First-principles data

Compound & Space group & Functional & Remark & Result & observed \\
\hline
Sc$_{4}$Mg$_{3}$Fe & P4/mmm, #123 & r2SCAN & the magnetic order is undecided & maximum local magnetic moment 2.25 μ_B; magnetization 0.05 T; magnitude of the spin polarization at the Fermi level 9 %; energy gain of the FM state over the most stable alternative spin configuration 0.0 meV per magnetic atom & - \\
Ba$_{5}$Cr$_{5}$O$_{14}$ & P-3m1, #164 & r2SCAN & the magnetic order is undecided & maximum local magnetic moment 2.26 μ_B; magnetization 0.00 T; energy gain of the FM state over the most stable alternative spin configuration -82 meV per magnetic atom & ordered moment = 2.1 μB (5-layer polytype, for Cr, 5 K, neutron powder diffraction) \\
SrMgCoN2 & C2/m & r2SCAN & - & maximum local magnetic moment 1.62 μ_B; magnetization 0.00 T; energy gain of the FM state over the most stable alternative spin configuration -151 meV per magnetic atom & - \\
NiPt$_{3}$O$_{6}$ & Pbam, #55 & r²SCAN+U & - & maximum local magnetic moment 1.73 μ_B; magnetization 0.00 T; energy gain of the FM state over the most stable alternative spin configuration -4 meV per magnetic atom & - \\
Zr$_{5}$AlSn$_{2}$ & I4/mcm, #140 & r2SCAN & the magnetic order is undecided & maximum local magnetic moment 0.06 μ_B; magnetization 0.03 T; magnitude of the spin polarization at the Fermi level 26 %; energy gain of the FM state over the most stable alternative spin configuration 0.0 meV per magnetic atom & - \\
fcc cobalt & - & r2SCAN & - & maximum local magnetic moment 1.95 μ_B; magnetization 1.98 T; magnitude of the spin polarization at the Fermi level 59 %; energy gain of the FM state over the most stable alternative spin configuration 267 meV per magnetic atom & saturation magnetisation = 1.759 T (γ); Co (cubic close-packed (fcc), nanocrystalline, Fm-3m): ordered moment = 1.8 μB (film, 21.6 nm, for Co, 300 K, SQUID magnetometry) \\
MgCr$_{2}$Se$_{4}$ & C2/m, #12 & r2SCAN & the magnetic order is undecided & maximum local magnetic moment 2.91 μ_B; magnetization 0.48 T; energy gain of the FM state over the most stable alternative spin configuration 0.0 meV per magnetic atom & - \\
Co$_{2}$Se$_{2}$ICl & Pmm2, #25 & r²SCAN+rVV10 & the magnetic order is undecided & maximum local magnetic moment 0.28 μ_B; magnetization 0.00 T; energy gain of the FM state over the most stable alternative spin configuration -1 meV per magnetic atom & - \\
4Ha-tantalum diselenide & - & r²SCAN+rVV10 & the magnetic order is undecided & maximum local magnetic moment 0.40 μ_B; magnitude of the spin polarization at the Fermi level 38 % & - \\
W$_{6}$Ni$_{7}$ & R-3m, #166 & r2SCAN & the magnetic order is undecided & maximum local magnetic moment 0.47 μ_B; magnetization 0.21 T; magnitude of the spin polarization at the Fermi level 2 %; energy gain of the FM state over the most stable alternative spin configuration 1 meV per magnetic atom & - \\
TiCo4Al3 & R-3m & r2SCAN & - & maximum local magnetic moment 0.87 μ_B; magnetization 0.00 T; magnitude of the spin polarization at the Fermi level 0.00 %; energy gain of the FM state over the most stable alternative spin configuration -27 meV per magnetic atom & - \\
CaMn$_{4}$O$_{8}$ & P-1, #2 & r²SCAN+U & - & maximum local magnetic moment 3.29 μ_B; magnetization 0.00 T; energy gain of the FM state over the most stable alternative spin configuration -25 meV per magnetic atom & - \\
Y4ZnTe3 & Cmcm & r²SCAN+rVV10 & - & maximum local magnetic moment 0.13 μ_B; magnetization 0.03 T; magnitude of the spin polarization at the Fermi level 18 %; energy gain of the FM state over the most stable alternative spin configuration 9 meV per magnetic atom & - \\
MnVS3 & P21/m & r2SCAN & - & maximum local magnetic moment 3.67 μ_B; magnetization 0.00 T; magnitude of the spin polarization at the Fermi level 0.00 % & - \\
Mg$_{3}$FeSi$_{2}$O$_{8}$ & Pmc2$_{1}$, #26 & r²SCAN+U & - & maximum local magnetic moment 3.46 μ_B; magnetization 0.00 T; energy gain of the FM state over the most stable alternative spin configuration -1 meV per magnetic atom & - \\
LaHg$_{2}$ & P6/mmm, #191 & r2SCAN & the magnetic order is undecided & maximum local magnetic moment 0.12 μ_B; magnetization 0.00 T; magnitude of the spin polarization at the Fermi level 0.00 %; energy gain of the FM state over the most stable alternative spin configuration -2 meV per magnetic atom & - \\
PuNi2Ge2 & P4/nmm & r2SCAN & - & maximum local magnetic moment 4.84 μ_B; magnetization 0.00 T; magnitude of the spin polarization at the Fermi level 0.00 %; energy gain of the FM state over the most stable alternative spin configuration -39 meV per magnetic atom & - \\
Fe$_{3}$Co$_{4}$ & I4/mmm, #139 & r2SCAN & - & maximum local magnetic moment 3.06 μ_B; magnetization 2.36 T; magnitude of the spin polarization at the Fermi level 25 %; energy gain of the FM state over the most stable alternative spin configuration 93 meV per magnetic atom & - \\
LiPr$_{4}$IrO$_{8}$ & Cmmm, #65 & r2SCAN & 4f moments left out & maximum local magnetic moment 0.90 μ_B; magnetization 0.00 T; energy gain of the FM state over the most stable alternative spin configuration -30 meV per magnetic atom & - \\
Nb$_{2}$FeCo$_{3}$ & P6$_{3}$/mmc, #194 & r2SCAN & - & maximum local magnetic moment 2.73 μ_B; magnetization 0.00 T; magnitude of the spin polarization at the Fermi level 0.00 %; energy gain of the FM state over the most stable alternative spin configuration -7 meV per magnetic atom & - \\
FeNi15Zn4 & P4/mmm & r2SCAN & - & maximum local magnetic moment 3.14 μ_B; magnetization 0.57 T; magnitude of the spin polarization at the Fermi level 48 %; energy gain of the FM state over the most stable alternative spin configuration 7 meV per magnetic atom & - \\
TiCrRh$_{2}$B$_{2}$ & P-62m, #189 & r2SCAN & the magnetic order is undecided & maximum local magnetic moment 1.93 μ_B; magnetization 0.13 T; magnitude of the spin polarization at the Fermi level 12 %; energy gain of the FM state over the most stable alternative spin configuration -44 meV per magnetic atom & - \\
CoSeO4·H2O & C2/c & r²SCAN+rVV10 & - & maximum local magnetic moment 2.56 μ_B; magnetization 0.00 T; energy gain of the FM state over the most stable alternative spin configuration -12 meV per magnetic atom & - \\
Bi2NiO6 & P-31m & r²SCAN+U & - & maximum local magnetic moment 1.74 μ_B; magnetization 0.00 T; energy gain of the FM state over the most stable alternative spin configuration -7 meV per magnetic atom & - \\
Sc$_{3}$MoO$_{6}$ & R-3, #148 & HSE06 & - & maximum local magnetic moment 1.68 μ_B; magnetization 0.00 T; energy gain of the FM state over the most stable alternative spin configuration -4 meV per magnetic atom & - \\
CrTi2Te4 & C2/m & r2SCAN & - & maximum local magnetic moment 3.63 μ_B; magnetization 0.39 T; magnitude of the spin polarization at the Fermi level 100 %; energy gain of the FM state over the most stable alternative spin configuration 16 meV per magnetic atom & - \\
Ti5Nb3 & P4/mmm & r2SCAN & - & maximum local magnetic moment 0.97 μ_B; magnetization 0.00 T; magnitude of the spin polarization at the Fermi level 0.00 %; energy gain of the FM state over the most stable alternative spin configuration -36 meV per magnetic atom & - \\
GdMn6Ge6 & P6/mmm & r2SCAN & - & maximum local magnetic moment 7.23 μ_B; magnetization 0.36 T; magnitude of the spin polarization at the Fermi level 26 %; energy gain of the FM state over the most stable alternative spin configuration -48 meV per magnetic atom & - \\
Ba4RhO6 & I4/mmm & r2SCAN & the magnetic order is undecided & maximum local magnetic moment 0.54 μ_B; magnetization 0.07 T; magnitude of the spin polarization at the Fermi level 83 %; energy gain of the FM state over the most stable alternative spin configuration 0.0 meV per magnetic atom & - \\
C40 vanadium disilicide & - & r2SCAN & the magnetic order is undecided & maximum local magnetic moment 0.18 μ_B; magnetization 0.06 T; magnitude of the spin polarization at the Fermi level 16 %; energy gain of the FM state over the most stable alternative spin configuration 1 meV per magnetic atom & - \\
V$_{6}$PdGe & Pm-3, #200 & r2SCAN & - & maximum local magnetic moment 0.86 μ_B; magnetization 0.00 T; magnitude of the spin polarization at the Fermi level 0.00 %; energy gain of the FM state over the most stable alternative spin configuration -6 meV per magnetic atom & - \\
4H-BaSrMn$_{2}$O$_{6}$ & - & r²SCAN+U & - & maximum local magnetic moment 2.54 μ_B; magnetization 0.00 T; energy gain of the FM state over the most stable alternative spin configuration -60 meV per magnetic atom & - \\